Computed values

Task: estimate the PET-MAD-S 1.6 (machine-learned potential) result for TaP (tantalum phosphide) [P-62m].
Answer: volume 18.0 Å³/atom

Task: estimate the DFT (r2SCAN) result for HfSeCl2 [R3m].
Answer: volume 20.5 Å³/atom

Task: estimate the hybrid DFT (HSE06) result for BaKP [F-43m] (+2.4% equibiaxial strain in (110)).
Answer: volume 38.1 Å³/atom

Task: estimate the DFT (PBEsol) result for BiK2RbCs3As [P3m1].
Answer: volume 46.2 Å³/atom

Task: estimate the hybrid DFT (HSE06) result for Ti5Co6Cu [Immm] (+3% uniaxial strain along [001]).
Answer: volume 12.5 Å³/atom

Task: estimate the rVV10 result for C12H4N4S3 [Pna21] (at 1.5 GPa).
Answer: volume 11.3 Å³/atom
Measurements on C12H4N4S3 (Pna21) at ambient pressure find a volume of 12.41 Å³/atom (173 K, diffraction).

Task: estimate the r2SCAN+D3(BJ) result for RuTiSi [Pnma] (uniaxial strain ε = +2% along [010]).
Answer: volume 14.3 Å³/atom
In experiments on unstrained RuTiSi (Ima2), the volume is 14.16 Å³/atom (diffraction).

Task: estimate the DFT (PBEsol) result for TaHfScO6 [P-31c].
Answer: volume 12.0 Å³/atom

Task: estimate the hybrid DFT (HSE06) result for Zn6NiIr [Pmm2].
Answer: volume 13.6 Å³/atom

Q: What does DFT (r2SCAN) give for Au6NiPd [I4/mmm] (+2% equibiaxial strain in (001))?
A: The volume is 16.4 Å³/atom.

Task: estimate the PET-MAD-S 1.6+D3(BJ) (machine-learned potential) result for C9H8ClNO3 [P-1].
Answer: volume 10.6 Å³/atom
When it is measured, the volume is 10.76 Å³/atom (120 K, diffraction).

Task: estimate the MS0 result for Pt2Ru5Si2Ge2 [P3m1].
Answer: volume 14.5 Å³/atom

Q: What does DFT (LDA) give for Ir3Cr [P6_3/mmc] (uniaxial strain ε = +2.25% along [0001]) (remark: doubtful)?
A: The volume is 13.3 Å³/atom.

Q: What does rigid-ion Morse (force field) give for Sr2SnO4 (strontium orthostannate) [P4_2/ncm] (uniaxial strain ε = -1% along [001])?
A: The volume is 15.0 Å³/atom.

Task: estimate the HSEsol result for PtRbCsCl4Br2 [I-4m2].
Answer: volume 29.8 Å³/atom

Q: What does hybrid DFT (HSE06) give for BaPbMnO4 [I4mm]?
A: The volume is 14.1 Å³/atom.

Q: What does DFT (PBEsol) give for Pb2Cs2AsP [R3m]?
A: The volume is 35.6 Å³/atom.

Task: estimate the DFT (PBEsol) result for GaCu5 [Cmmm].
Answer: volume 11.8 Å³/atom

Task: estimate the hybrid DFT (HSE06) result for BiInRb2Br6 [R3].
Answer: volume 41.4 Å³/atom

Q: What does DFT (LDA) give for CdGeO3 (cadmium metagermanate) [R-3c] (external pressure of 20 GPa)?
A: The volume is 9.4 Å³/atom.
Experiment gives CdGeO3 (C2/c) at ambient pressure a volume of 13.41 Å³/atom (diffraction).

Task: estimate the DFT (PBEsol) result for V4AlB5 [Amm2] (at 3 GPa).
Answer: volume 9.3 Å³/atom

Task: estimate the MACE-MPA-0+D3(BJ) (machine-learned potential) result for C2H7N3O2 [P-1] (-1.2% biaxial strain in the (010) plane).
Answer: volume 8.5 Å³/atom
In the lab, unstrained C2H7N3O2 (P-1) shows a volume of 7.98 Å³/atom (293 K, diffraction).

Task: estimate the SevenNet-l3i5 (machine-learned potential) result for Bi2CdGa [Fm-3m].
Answer: volume 27.0 Å³/atom

Q: What does DFT (r2SCAN) give for MgPb3Se4 [R-3m] (uniaxial strain ε = +0.75% along [1-100])?
A: The volume is 27.3 Å³/atom.

Q: What does r2SCAN+D3(BJ) give for C18Br6 [Fdd2] (external pressure of 1.5 GPa)?
A: The volume is 17.5 Å³/atom.
When C18Br6 (Fdd2) at ambient pressure is measured, the volume is 19.28 Å³/atom (150 K, diffraction).

Q: What does revTPSS give for NbGe7C8 [P3m1]?
A: The volume is 12.5 Å³/atom.

Task: estimate the DFT (PBEsol) result for Pd3Sc2Y [P4/mmm] (-1.6% equibiaxial strain in (001)).
Answer: volume 18.1 Å³/atom

Task: estimate the PET-MAD-S 1.6 (machine-learned potential) result for Cu2Pb2PBi3 [C2].
Answer: volume 29.8 Å³/atom

Task: estimate the rev-vdW-DF2 result for ReTa3S8 [P-6m2] (+4.5% equibiaxial strain in (0001)).
Answer: volume 20.5 Å³/atom

Q: What does SevenNet-l3i5 (machine-learned potential) give for Zn3Sn3Se5Te [P3m1]?
A: The volume is 31.0 Å³/atom.

Q: What does hybrid DFT (HSE06) give for LiScO2 (lithium scandate) [R-3m]?
A: The volume is 12.4 Å³/atom.

Task: estimate the r2SCAN+D3(BJ) result for C5H5FBrN [P2_1/m].
Answer: volume 12.1 Å³/atom